crystal & space group & system & theory & remark & result & observed \\
\hline
rhombohedral CsErS₂ & R3̄m & -2.4% biaxial strain in the (0001) plane & DFT (PBEsol) & without LO-TO splitting & highest-frequency Γ mode without LO–TO splitting 270 cm⁻¹ & - \\
ScZrTi2As2 & I4mm & on the lattice of ScZrTi2Sb2 & MACE-MPA-0 (machine-learned potential) & without LO-TO splitting & highest-frequency Γ mode without LO–TO splitting 200 cm⁻¹ & - \\
trigonal TaZrC & P31m & on the lattice of TaNbC & r²SCAN+SOC & - & calculated band gap E_g 0.00 eV & - \\
InAl2GaO6 & Cm & - & hybrid DFT (HSE06) & - & highest zone-center phonon frequency of the computed cell 781.2 cm⁻¹; enthalpy of mixing ΔH_mix from the Cm end members InAl₃O₆ and InGa₃O₆ 8.391 meV/atom & - \\
tetragonal Sr₂GeSiN₄ & I4̄ & - & DFT (PBEsol) & - & static dielectric constant ε_0 14.9 & - \\
rhombohedral Ta₂PtAl₃ & R3̄m & - & rVV10 & - & V/N 15.9 Å3/atom & - \\
trigonal KInS₂ & P3m1 & - & r²SCAN0 & - & calculated band gap E_g 3.54 eV & - \\
orthorhombic SrPtO₃ & Cmcm & - & DFT (LDA) & - & hole conductivity effective mass (directional harmonic mean) 1.681 m₀; VRH shear modulus G 77.67 GPa; Hill-averaged Young's modulus 203.4 GPa; ν (Hill average) 0.310; longitudinal wave velocity of the polycrystalline aggregate 5.528 km s⁻¹ & - \\
trigonal CdGeTeO₆ & P312 & - & BEEF-vdW & - & VRH shear modulus G 50.74 GPa; Hill-averaged Young's modulus 132.2 GPa; elastic tensor component C11 255.1 GPa; elastic tensor component C12 116.1 GPa; elastic tensor component C13 55.41 GPa & - \\
tetragonal TiNiCu₂ & P4/nmm & - & optPBE-vdW & - & V/N 13.0 Å3/atom & - \\
monoclinic In₆Al₂P₅As₃ & Cm & - & r²SCANh & - & calculated band gap E_g 1.58 eV & - \\
monoclinic AuPS₂ & Cm & - & PET-MAD-S 1.6+D3(BJ) (machine-learned potential) & - & E_f -0.22 eV atom⁻¹ & - \\
orthorhombic Ir₃PtAl₄ & Pmmm & - & N12 & - & E_f -0.92 eV atom⁻¹ & - \\
tetragonal zircon BiVO4 & I41/amd & +2.25% biaxial strain in the (001) plane, other dimensions held & DFT (r2SCAN) & - & E_strain 10.30 meV/atom; average of the two in-plane principal stresses (tension taken as positive) 4.739 GPa & - \\
face-centered cubic Pt & - & - & SCAN+rVV10 & - & V/N 14.7 Å3/atom & volume = 15.09 Å³/atom (diffraction) \\
orthorhombic Fe₃CuNi₂Ge₂ & Fmmm & - & DFT (r2SCAN) & doubtful & lowest optical-branch frequency at the BZ center (negative for an imaginary mode) 85.07 cm⁻¹ & - \\
cubic ScNi₄Au & F4̄3m & - & DFT (PBEsol) & without LO-TO splitting & highest-frequency Γ mode without LO–TO splitting 370 cm⁻¹ & - \\
trigonal InB₃P₃Sb & P3m1 & - & hybrid DFT (HSE06) & without LO-TO splitting & highest-frequency Γ mode without LO–TO splitting 741 cm⁻¹ & - \\
trigonal YPd₂AgGa₂ & P3̄m1 & - & PET-OMat-S (machine-learned potential) & without LO-TO splitting & highest-frequency Γ mode without LO–TO splitting 192 cm⁻¹ & - \\
tetragonal ZnBeSi₂As₄ & I4̄ & - & PET-MAD-S 1.6 (machine-learned potential) & without LO-TO splitting & highest-frequency Γ mode without LO–TO splitting 516 cm⁻¹ & - \\
trigonal RhAg₂CuAl₄ & P3m1 & - & hybrid DFT (HSE06) & - & calculated band gap E_g 0.00 eV & - \\
Cu2GeS3 & Imm2 & - & DFT (r2SCAN) & without LO-TO splitting & highest-frequency Γ mode without LO–TO splitting 397 cm⁻¹ & - \\
cubic Ti₃AuN & Pm3̄m & +3% biaxial strain in the (001) plane & DFT (PBEsol) & - & net spin moment 0.14 μB/atom & - \\
Y6AlGaN2 & Fm-3m & +2.25% shear strain between [110] and [001] & DFT (r2SCAN) & - & calculated band gap E_g 0.00 eV & - \\